Calculated properties

Li3BrCl2 [Imm2] was studied in PBEsol, where its cell volume per atom equals 21.5 A^3/atom. ZrMo2O8 (zirconium molybdate) [P-3m1] was studied in r2SCAN+D3(BJ), where its formation energy equals -2.53 eV per atom. K2Pt3Se4 [Fmmm] was studied in vdW-DF3-opt2 (remark: doubtful: it relaxed to a cell whose proportions differ from the given one's by over 8%), where its formation energy equals -0.63 eV per atom. Within r²SCAN, the Pt-Zn-Ag compound PtZnAg2 [P4mm] (on the lattice of PtAuAg2) is found to have an electron-phonon resistivity at 300 K of 5.2 micro-ohm cm. Within MACE-MPA-0 (machine-learned potential), ordered Hf0.5Ti1.5CAs [P3m1] is found to have a Voigt–Reuss–Hill shear modulus of 92.26 GPa, a polycrystalline Young's modulus (Hill) of 234.1 GPa, a c11 of 273.3 GPa, a c12 of 110.2 GPa, a c13 of 121.1 GPa and a c33 of 268.6 GPa. Within SevenNet-l3i5 (machine-learned potential), AgCuIn2S4 (silver copper indium sulfide) [I-42m] is found to have a bulk modulus B of 58 GPa. When Zr2Pd (I4/mmm) is measured, the volume is 19.87 Å³/atom (diffraction). MoSi2-type Zr2Pd [I4/mmm] was studied in r2SCAN+SOC, where its cell volume per atom equals 20.0 A^3/atom. InCu2Ga3O6 [C2/m] was studied in HSE12s, where its cell volume per atom equals 11.6 A^3/atom. In experiments on InSb (F-43m), the volume is 33.85 Å³/atom (diffraction). Within PBEsol, wurtzite indium antimonide [P63mc] is found to have a cell volume per atom of 34.6 A^3/atom. Within PBEsol, VMo3N4 [P-6m2] (+2.4% shear strain between [0001] and [1-100]) is found to have a dimensionless electron–phonon coupling λel-ph of 0.665 and an average distance an electron travels between collisions at 300 K of 4.835 nm. Within PBEsol, ordered Ba0.25Ca0.75Al2 [P3m1] is found to have a calculated band gap Eg of 0.00 eV. ordered Ba0.75Sr0.25HfO3 [Amm2] (+3.6% biaxial strain in the (001) plane, other dimensions held) was studied in HSE06+BSE, where its refractive index at 589 nm including excitonic effects equals 2.167.